DFT results

r2SCAN+rVV10 predicts that osmium tetrachloride (space group Cmmm, no. 65) (+2% biaxial strain in the (001) plane) has a total magnetic moment per atom of 0.00 μB per atom. PBEsol predicts that In2 Mn1 S2 Se2 (space group C2, no. 5) (spins up-up-down) has a total magnetic moment per atom of 0.24 μB per atom. BEEF-vdW gives full-Heusler FeCo2Ga a total magnetic moment per atom of 1.26 μB per atom. Measurements on FeCo2Ga (Fm-3m) find a saturation moment per atom of 1.26 μB. r2SCAN gives Cr4InTe8 (space group F-43m) (spins up-up-down-down) a total magnetic moment per atom of 0.00 μB per atom. WC gives In1 Mn1 Rh2 (space group P4/mmm, no. 123) (+2% biaxial strain in the (001) plane) a total magnetic moment per atom of 1.09 μB per atom. M06-SX predicts that Al1 Gd2 Rh3 (space group R-3m, no. 166) has a total magnetic moment per atom of 2.38 μB per atom. LDA predicts that TlCoCl3 (space group P63/mmc) (spins parallel) has a total magnetic moment per atom of 0.58 μB per atom. HSE06 predicts that Be5 Fe1 (space group F-43m, no. 216) (spins ferromagnetic) has a total magnetic moment per atom of 0.37 μB per atom. PBEsol+SOC predicts that Fe2 Ni7 (space group P-31m, no. 162) has a total magnetic moment per atom of 1.06 μB per atom. PBEsol gives Co3 Fe1 (space group P4/mmm, no. 123) (remark: not the ground state) a total magnetic moment per atom of 0.93 μB per atom. PBEsol predicts that Cu2 Lu1 O4 (space group I4_1/a, no. 88) (+2% uniaxial strain along [001], other dimensions held) has a total magnetic moment per atom of 0.12 μB per atom. PBEsol predicts that Cr1 Hf1 N4 Ti2 (space group Cmmm, no. 65) (+0.5% uniaxial strain along [010]) has a total magnetic moment per atom of 0.12 μB per atom. r2SCAN+rVV10 gives Mn1 Pd4 Sc5 (space group P4/mmm, no. 123) a total magnetic moment per atom of 0.31 μB per atom. HISS gives Cu3 V1 (space group P6_3/mmc, no. 194) a total magnetic moment per atom of 0.00 μB per atom. PBEsol gives Co1 Pt4 (space group I4/mmm, no. 139) (+1.6% biaxial strain in the (001) plane, other dimensions held) a total magnetic moment per atom of 0.58 μB per atom. r2SCAN gives CrMn3P4 (space group Pm) a total magnetic moment per atom of 0.81 μB per atom. TASK predicts that LiFeHfSnO6 (space group R3) (remark: not the ground state) has a total magnetic moment per atom of 0.50 μB per atom. r2SCAN predicts that K2Fe2Si2O7 (space group P-31m) has a total magnetic moment per atom of 0.61 μB per atom. r2SCAN gives Co1 Ni4 Pt1 (space group C2/m, no. 12) a total magnetic moment per atom of 0.88 μB per atom. MGGAC predicts that Ga3 Mn2 (space group P4/m, no. 83) (spins ferromagnetic) has a total magnetic moment per atom of 1.20 μB per atom. TM predicts that Co1 Cu1 In2 Ni2 (space group P3m1, no. 156) (+3% biaxial strain in the (0001) plane) has a total magnetic moment per atom of 0.22 μB per atom. LDA predicts that Mn2 Si2 Th1 (space group I4/mmm, no. 139) (spins 120° spiral) has a total magnetic moment per atom of 0.00 μB per atom. PBEsol+SOC predicts that Al1 Ga1 Np1 (space group P6/mmm, no. 191) (P6/mmm order with 40% unlike pairs) has a total magnetic moment per atom of 1.03 μB per atom. HSE06 gives Co4NiCu (space group P-6) a total magnetic moment per atom of 1.42 μB per atom.